DFT results

ordered ZrBr1.5Cl2.5 (P1) (+1% biaxial strain in the (001) plane) was studied in HSE06, where its calculated band gap equals 4.23 eV.
Within HSE06@PBE, 3R-AgInO2 is found to have a calculated band gap of 1.54 eV. Experimentally, it has an optical gap of 1.9 eV (optical onset).